{"compound": "MgCd3Te4", "space_group": "Pmm2", "system": "Hg substituting for Cd (site 1 of 2), 1 in 12", "method": "PBEsol", "calculated widest gap in the density of states around EF [eV]": 0.917, "calculated gap between the highest occupied and lowest unoccupied levels [eV]": 0.917}
{"compound": "Fe3Al2Si3", "space_group": "P-1", "system": "Ru substituting for Al (15-fold site), 1 in 8", "method": "HSE06", "calculated widest gap in the density of states around EF [eV]": 0.588, "calculated gap between the highest occupied and lowest unoccupied levels [eV]": 0.000, "lab value": "undoped Fe3Al2Si3 (P-1): band gap 0.18 eV (polycrystal, Arrhenius plot of resistivity)"}
{"compound": "CuC2NH2Br", "system": "2D sheet", "method": "LDA", "calculated widest gap in the density of states around EF [eV]": 0.707, "calculated gap between the highest occupied and lowest unoccupied levels [eV]": 0.707}
{"compound": "ZnLiKTe2", "space_group": "#119", "method": "r2SCAN+D3(BJ)", "calculated widest gap in the density of states around EF [eV]": 2.122, "calculated gap between the highest occupied and lowest unoccupied levels [eV]": 2.122}
{"compound": "Li3As", "space_group": "#194", "method": "HSE06", "calculated widest gap in the density of states around EF [eV]": 1.194, "calculated gap between the highest occupied and lowest unoccupied levels [eV]": 1.194}
{"compound": "AlGd3MgS7", "space_group": "#173", "system": "neutral S vacancy (site 1 of 3), 24-atom host supercell", "method": "HSE06", "calculated widest gap in the density of states around EF [eV]": 2.268, "calculated gap between the highest occupied and lowest unoccupied levels [eV]": 2.268, "net spin magnetic moment per cell [Bohr magnetons]": 42, "maximum site-projected spin moment [Bohr magnetons]": 7.028}
{"compound": "CoMnO4", "space_group": "#12", "system": "Fe substituting for Mn, 1/6 substitution", "method": "r2SCAN", "calculated widest gap in the density of states around EF [eV]": 0.248, "calculated gap between the highest occupied and lowest unoccupied levels [eV]": 0.000}
{"compound": "Ga2In3Sc3N8", "space_group": "#6", "method": "r2SCAN+SOC", "calculated widest gap in the density of states around EF [eV]": 1.662, "calculated gap between the highest occupied and lowest unoccupied levels [eV]": 1.662}
{"compound": "In4Ga2PAs5", "space_group": "P1", "system": "Sn substituting for In (site 1 of 4), 1 in 12", "method": "HSE06", "calculated widest gap in the density of states around EF [eV]": 0.457, "calculated gap between the highest occupied and lowest unoccupied levels [eV]": 0.000}
{"compound": "Sn2Sr3O7", "space_group": "#63", "system": "Br substituting for O (site 1 of 4), 1/28 substitution", "method": "v2-sregTM", "calculated widest gap in the density of states around EF [eV]": 2.211, "calculated gap between the highest occupied and lowest unoccupied levels [eV]": 0.000}
{"compound": "SiBiTe3", "system": "Sn substituting for Bi in a sheet, 1/6 substitution", "method": "PBEsol", "calculated widest gap in the density of states around EF [eV]": 0.820, "calculated gap between the highest occupied and lowest unoccupied levels [eV]": 0.000}
{"compound": "NiBa3O4", "space_group": "#167", "system": "Se substituting for Ni, 1/4 substitution", "method": "revPBE0", "calculated widest gap in the density of states around EF [eV]": 4.166, "calculated gap between the highest occupied and lowest unoccupied levels [eV]": 4.166, "net spin magnetic moment per cell [Bohr magnetons]": 6, "maximum site-projected spin moment [Bohr magnetons]": 1.555}
{"compound": "Sb2Se2Te", "space_group": "#166", "system": "Ni substituting for Sb, 1/26 substitution", "method": "RS-DDH", "remark": "doubtful: the k-mesh, or the interpolation on it, may be too coarse", "calculated widest gap in the density of states around EF [eV]": 0.470, "net spin magnetic moment per cell [Bohr magnetons]": 3}
{"compound": "Cd2GeSe4", "space_group": "#82", "system": "neutral antisite Cd on the Ge sublattice, 35-atom host supercell", "method": "HSE06", "remark": "doubtful: the run may have ended in a false, metastable or unconverged electronic or spin state", "calculated widest gap in the density of states around EF [eV]": 1.687, "calculated gap between the highest occupied and lowest unoccupied levels [eV]": 0.000, "net spin magnetic moment per cell [Bohr magnetons]": 0.250, "maximum site-projected spin moment [Bohr magnetons]": 0.034}
{"compound": "HfGeO4", "space_group": "#141", "system": "Si substituting for Ge, 1/8 substitution", "method": "HSE06", "calculated widest gap in the density of states around EF [eV]": 6.383, "calculated gap between the highest occupied and lowest unoccupied levels [eV]": 6.383}
{"compound": "RuLa2SrO6", "space_group": "#148", "system": "neutral O vacancy, 30-atom host supercell", "method": "HSE06", "calculated widest gap in the density of states around EF [eV]": 1.643, "calculated gap between the highest occupied and lowest unoccupied levels [eV]": 1.643, "net spin magnetic moment per cell [Bohr magnetons]": 6, "maximum site-projected spin moment [Bohr magnetons]": 1.458}
{"compound": "alpha-InCuSe2", "system": "Co substituting for In, 1/10 substitution", "method": "EV93", "calculated widest gap in the density of states around EF [eV]": 0.239, "calculated gap between the highest occupied and lowest unoccupied levels [eV]": 0.000, "lab value": "undoped InCuSe2 (chalcopyrite, I-42d): band gap 1.04 eV"}
{"compound": "Zn2GeSiN4", "space_group": "#121", "system": "P substituting for N, 1/16 substitution", "method": "LDA", "calculated widest gap in the density of states around EF [eV]": 0.636, "calculated gap between the highest occupied and lowest unoccupied levels [eV]": 0.636}
{"compound": "CaSiF6", "space_group": "#225", "system": "neutral Si vacancy, 32-atom host supercell", "method": "HSE06", "remark": "doubtful: the run may have ended in a false, metastable or unconverged electronic or spin state", "calculated widest gap in the density of states around EF [eV]": 6.031, "calculated gap between the highest occupied and lowest unoccupied levels [eV]": 1.174}
{"compound": "CdV2Br6", "system": "neutral Br vacancy (next to 1 Cd and 2 V) in a sheet, 27-atom host supercell", "method": "r2SCAN", "remark": "not the ground state", "calculated widest gap in the density of states around EF [eV]": 1.782, "calculated gap between the highest occupied and lowest unoccupied levels [eV]": 0.070}
{"compound": "zinc blende AlN", "method": "HSE06", "calculated widest gap in the density of states around EF [eV]": 4.575, "calculated gap between the highest occupied and lowest unoccupied levels [eV]": 4.575, "lab value": "band gap 5.4 eV (zincblende, 0 K)"}
{"compound": "PoI4", "space_group": "#15", "system": "Sb substituting for Po, 1/8 substitution", "method": "LDA", "calculated widest gap in the density of states around EF [eV]": 1.056, "calculated gap between the highest occupied and lowest unoccupied levels [eV]": 0.000}
{"compound": "ScCd3InO6", "space_group": "R3m", "method": "optB88-vdW", "calculated widest gap in the density of states around EF [eV]": 0.457, "calculated gap between the highest occupied and lowest unoccupied levels [eV]": 0.457}
{"compound": "GaAlAsSb", "space_group": "P-4m2", "system": "P substituting for As, 1 in 8", "method": "r2SCAN", "calculated widest gap in the density of states around EF [eV]": 0.825, "calculated gap between the highest occupied and lowest unoccupied levels [eV]": 0.825}